Crystal	Space group	Case	Method	Result	experiment
O₄ScTa	C2/c	-	DD-RSH-CAM	calculated VBM–CBM gap 6.56 eV	-
Ge₂Nb₂ScY	P4mm	-	HSEsol	density of states within about 0.2 eV of the Fermi energy 0.875 states/eV per atom	-
β-Ga2O3	C2/m	-2% uniaxial strain along [010]	DFT-r2SCAN	strain energy E_s 3.893 meV atom⁻¹; applied uniaxial stress (σ > 0 for tension) -6.001 GPa	-
SnGe5Se5Te	P3m1	at 0.5 GPa	r2SCAN+SOC	atomic volume 24.8 Å³ per atom	-
Hf₂MgO₅	Cmcm	-	DFT-PBEsol	Voigt–Reuss–Hill shear modulus 64.90 GPa; Hill-averaged Young's modulus 171.0 GPa; Poisson's ratio (Hill) 0.317; aggregate compressional wave velocity V_P 5.777 km s⁻¹; polycrystalline transverse sound velocity 2.990 km s⁻¹	-
hexagonal perovskite BaNiO₃	-	(0001) in-plane biaxial strain of +3%	DFT-HSE06	calculated VBM–CBM gap 3.20 eV	-
Lu₃SSb₂	P3̄m1	constrained to the Sc₃Sb₂S lattice	DFT-r2SCAN	electron-phonon resistivity at 300 K 28.5 μΩ-cm	-
MoNb₃	Immm	-	SevenNet-0 (machine-learned potential)	Voigt–Reuss–Hill shear modulus 18.97 GPa; Hill-averaged Young's modulus 55.17 GPa; Poisson's ratio (Hill) 0.454; aggregate compressional wave velocity V_P 5.053 km s⁻¹; polycrystalline transverse sound velocity 1.467 km s⁻¹; Debye temperature from elastic constants 191.3 K	MoNb3 (alloy, Im-3m): Debye temperature = 305 K (calorimetric, low-temperature specific heat)